1. Fe<sub>4</sub>Pt<sub>3</sub>Pd<sub>2</sub> (C2/m): EAM (force field) volume per atom 13 Å³ per atom
2. SrPtGa (P-6m2), (11-20) surface, 8.6 Å film: MGGAC (remark: doubtful) work function φ 3.4 eV
3. Co<sub>6</sub>NiSi<sub>7</sub> (C2/m), neutral boron in an interstitial position (B<sub>i</sub>), 28-atom simulation cell, with respect to the elemental phases: DFT (PBEsol) (remark: doubtful: the cells may differ in a second way, such as a distortion that only some of them made, so their differences needn't come from the stated change) formation energy E<sub>f</sub> 1.6 eV
4. (11-20)-oriented BaTlSb surface (P6<sub>3</sub>mc), 9.7 Å slab: PBEsol+D3 (remark: doubtful: it includes the strain energy of another functional's geometry) surface energy γ 0.6 J/m^2
5. PdNb2Te6 (C2/m), sheet, 1 layer: HSE06+D3(BJ) calculated band gap 0.0 eV
6. (100)-oriented Ca<sub>6</sub>Zn<sub>5</sub>Sn surface (Immm), 7.7 Å slab: OFR2 (remark: doubtful: it includes the strain energy of another functional's geometry) surface energy γ 0.7 J/m^2
7. ZrNbSe3Te (Pm): revTPSS D(E) averaged from about 0.4 eV below to about 0.4 eV above E<sub>F</sub> 0.512 states/eV per atom
8. (001)-oriented V<sub>2</sub>Pt surface (I4/mmm), 11.8 Å slab: r2SCAN meta-GGA mean nearest-neighbor separation 2.653 angstrom, slab thickness d between the centres of the outermost atoms 9.831 angstrom, minimum distance between any two atoms 2.653 angstrom
9. Sc<sub>4</sub>Os<sub>7</sub>Ge<sub>6</sub> (Im-3m), titanium-for-scandium substitution (TiSc), site fraction 1/8: r2SCAN meta-GGA a-axis length 8.125 angstrom, mean distance between the dopant and its 12 nearest neighbours 2.856 angstrom, atomic volume change ΔΩ/Ω<sub>0</sub> -0.437 %
10. SnGe<sub>13</sub> (Cm), neutral germanium vacancy defect (VGe) (site 8 of 13), supercell size: 42 atoms: DFT (PBEsol) mean outward relaxation of the nearest neighbours around the defect -0.414 angstrom, largest atomic shift in the host crystal 0.576 angstrom
11. RuCuZn<sub>2</sub>, (110)-oriented slab, approx. thickness 8 Å, Ni instead of the outermost Cu: AM05 work function φ 4.3 eV
12. Sr<sub>2</sub>Sb<sub>2</sub>Te, (101)-oriented slab, about 12 Å thick, orientation given in the ordered crystal's axes, with arsenic in place of the outermost antimony: DFT (PBEsol) mean nearest-neighbor separation 3.058 angstrom, geometric thickness (center to center of the outermost atoms) 10.81 angstrom, minimum distance d<sub>min</sub> from a substitution site to any atom in the rest of the slab 2.772 angstrom
13. Y6Si2PTe3 (C2/m), neutral Si vacancy, 36-atom cell: vdW-DF3-opt1 D(E) averaged from about 0.4 eV below to about 0.4 eV above E<sub>F</sub> 0.334 states/eV per atom
14. Hf<sub>6</sub>PdCu (C2/m), silver-for-copper substitution (AgCu), site fraction 1/4: r2SCAN meta-GGA D(E) averaged from about 0.4 eV below to about 0.4 eV above E<sub>F</sub> 0.855 states/eV per atom
15. (110)-oriented Ta<sub>2</sub>Pd surface (Fmmm), 13.8 Å slab: HSE06 hybrid DFT D(E) averaged from about 0.2 eV below to about 0.2 eV above E<sub>F</sub> 0.603 states/eV per atom
16. (10-10)-oriented K<sub>2</sub>Mg<sub>2</sub>Si<sub>2</sub>O<sub>7</sub> surface (P-31m), 13.2 Å slab: HSE06 hybrid DFT electron affinity (EA) 0.6 eV
17. Ru2CoNi3 (P3m1), (11-20) surface, 7.8 Å film: HSE06 hybrid DFT D(E) averaged from about 0.2 eV below to about 0.2 eV above E<sub>F</sub> 0.366 states/eV per atom, spin polarisation near the Fermi level 16.30 %, maximum local spin moment 2.204 Bohr magnetons
18. Co2Al5 (P63/mmc), Ti substituting for Al (next to 6 Al and 6 Co), 1 in 20: r2SCAN meta-GGA D(E) averaged from about 0.4 eV below to about 0.4 eV above E<sub>F</sub> 0.280 states/eV per atom
19. LN-type ZnSnO<sub>3</sub>, zirconium-for-tin substitution (ZrSn), site fraction 1/8: r2SCAN+rVV10 (remark: doubtful: it includes the strain energy of another functional's geometry) substitution energy E<sub>sub</sub> -5.2 eV
20. wurtzite ZnS: PET-OMAD-S (machine-learned potential) volume per atom 19 Å³ per atom; vs observed: volume = 19.81 Å³/atom (diffraction)
21. CrIr<sub>2</sub>, (001)-oriented slab, thickness ≈ 8 Å, indexed as {0001} in the underlying hexagonal cell, Au substituted for the outermost Ir: r2SCAN meta-GGA (remark: doubtful) work function φ 5.1 eV
22. Sr2Mn4SiGe3 (Amm2): r2SCAN meta-GGA mass density 5.175 g/cc, mean nearest-neighbor separation 2.709 angstrom, a-axis length 6.111 angstrom, cell length b 6.108 angstrom, lattice parameter c 11.02 angstrom, Ge–neighbour distance averaged over the 4 closest atoms 2.579 angstrom
23. (010)-oriented CaZnTeO<sub>5</sub> surface (C2/c), 9.2 Å slab: MACE-MPA-0 (machine-learned potential) surface energy γ 1.5 J/m^2
24. Ga6N2As3Sb (Pmm2): HSE06 hybrid DFT D(E) averaged from about 0.4 eV below to about 0.4 eV above E<sub>F</sub> 0.050 states/eV per atom